r2SCAN meta-GGA predicts that Co₂HfSi₂ in No. 139 has an a-axis lattice constant of 3.698 Å, a c of 9.534 Å, a density of 8.980 g/cm3 and an avg. NN distance r_NN of 2.346 Å.
HSE06+D3(BJ) gives Hf₂NbSe₂Te₄ in No. 156 (+4.5% biaxial strain in the (0001) plane, other dimensions held) an electronic density of states near the Fermi level (within about 0.2 eV) of 0.220 states/eV per atom.
DFT (PBEsol) predicts that MnAu₂ in No. 12 (on the lattice of MnPd2) has a total magnetic moment per atom of 0.00 μB per atom. In experiments on unstrained MnAu2 (I4/mmm), the saturation moment per atom is 1.16 μB (in a saturating field, field-induced ferromagnetic state, above 20 kOe).
SevenNet-l3i5 (machine-learned potential) gives AgBiOSe in No. 129 a formation energy from the elements of -0.64 eV/atom.
r2SCAN meta-GGA predicts that Cu₃P₂O₈ in No. 2 (remark: not the ground state) has a formation energy from the elements of -1.66 eV/atom. Experiment gives it a formation enthalpy of -2231.4 kJ/mol, or -1.779 eV/atom (298 K).
PBE0 predicts that BeSe₂ in No. 58 (at 2 GPa) has a theoretical direct gap E_g,dir of 2.021 eV.
DFT (PBEsol) predicts that BaPd₂Cd in No. 59 has a lowest optical phonon frequency at Γ (imaginary shown as negative) of 47.62 1/cm.
HISS predicts that C3H3N7S3 in P-1 (at 1.5 GPa) has a theoretical E_gap of 1.84 eV.
DFT (PBEsol) predicts that Cs₂Hg₂Br₂I₃Cl in No. 6 (-0.8% uniaxial strain along [001]) has an electron effective mass m* of 0.59 m_e.
PET-OMat-S (machine-learned potential) gives Sc₄AgNi₂Mg in No. 166 a formation energy from the elements of -0.25 eV/atom.
HSE06 hybrid DFT predicts that TiCo2P2 in I4/mmm (on the lattice of ZrCo2P2) has a total magnetic moment per atom of 0.35 μB per atom.
r2SCAN meta-GGA gives MnFe₅CoNi in No. 71 (-3% biaxial strain in the (001) plane) an electronic density of states near the Fermi level (within about 0.2 eV) of 0.594 states/eV per atom, a spin polarization near E_F of -43.91 % and a largest local magnetic moment (spin contribution) of 2.790 μ_B.
DFT-LDA predicts that AlInGa₂PSb₃ in No. 1 (P1 order with 50% unlike pairs) has a volume of 27.2 A^3/atom.
r2SCAN+rVV10 gives Ru₂CoNiAl₄ in No. 99 a formation energy from the elements of -0.65 eV/atom.
r2SCAN meta-GGA gives RbGeBi in P63mc a volume of 36.3 A^3/atom.
HSE06 hybrid DFT gives Cd2ZnSe3 in P3m1 (on the lattice of Cd2ZnS3) a theoretical direct gap E_g,dir of 1.937 eV. As measured, unstrained Cd2ZnSe3 (alloy, P63mc) has a band gap of 1.99 eV (295 K, photoluminescence).
optB86b-vdW predicts that Na₂ZnSnCl₆ in No. 146 (on the lattice of Na2CdSnCl6) has a theoretical E_gap of 2.65 eV.
HISS predicts that CuAl2-type AgIn₂ (-0.75% uniaxial strain along [001]) (remark: doubtful: the k-mesh, or the interpolation on it, may be too coarse) has a strain energy per atom of 0.112 meV per atom and a σ_uniaxial (tensile > 0) of -0.454 GPa.
HSE06+D3(BJ) gives GeSnS₂Se₂ in No. 8 (on the lattice of TiSnS2Se2) a theoretical E_gap of 1.03 eV.
OFR2 predicts that Zr₃TaCr₈ in No. 160 has a theoretical E_gap of 0.00 eV.
r2SCAN meta-GGA gives Ba₂FeCuO₄ in No. 12 (at 4.5 GPa) a volume of 16.3 A^3/atom.
DFT-LDA gives CoPtV₂Si₄ in No. 6 an electronic density of states near the Fermi level (within about 0.2 eV) of 0.531 states/eV per atom and a largest local magnetic moment (spin contribution) of 0.000 μ_B.
PBEsol+DMFT gives NaCrSe₂ in No. 164 a theoretical E_gap of 1.25 eV.
PET-OMat-S (machine-learned potential) predicts that Rb₂K₂MgP₂ in No. 166 has a lowest optical phonon frequency at Γ (imaginary shown as negative) of 50.73 1/cm.
DFT (PBEsol) predicts that Pb2ZrSnO6 in Pm (-0.75% biaxial strain in the (001) plane) has a theoretical E_gap of 2.46 eV.
r2SCAN meta-GGA predicts that HfCoSi in No. 166 (on the lattice of VCoSi) has an avg. NN distance r_NN of 2.292 Å and a mean distance between the hafnium site and the 10 closest atoms of 2.635 Å.
r2SCAN meta-GGA gives TiFe₂Al in No. 123 an electronic density of states near the Fermi level (within about 0.2 eV) of 0.934 states/eV per atom, an average Fermi velocity of 1.960 10⁵ m/s, a spin polarization near E_F of -75.72 % and a largest local magnetic moment (spin contribution) of 0.528 μ_B.
DFT (PBEsol) gives Na2Li2MgZnTe4 in Cm (+1.2% uniaxial strain along [010]) a volume of 26.7 A^3/atom.
vdW-DF2 gives tetragonal double perovskite Sr₂FeNbO₆ (remark: not the ground state; doubtful) an electron effective mass m* of 0.89 m_e.
AM05 gives La₂SbSe in No. 123 an electronic density of states near the Fermi level (within about 0.4 eV) of 0.452 states/eV per atom.
DFT (PBEsol) gives FeCo₅Li₂ in No. 139 (-2.4% uniaxial strain along [100], other dimensions held) a total magnetic moment per atom of 1.24 μB per atom.
r2SCAN meta-GGA predicts that BeHg₃S₄ in No. 215 (+2.4% biaxial strain in the (001) plane, other dimensions held) has a theoretical direct gap E_g,dir of 0.745 eV.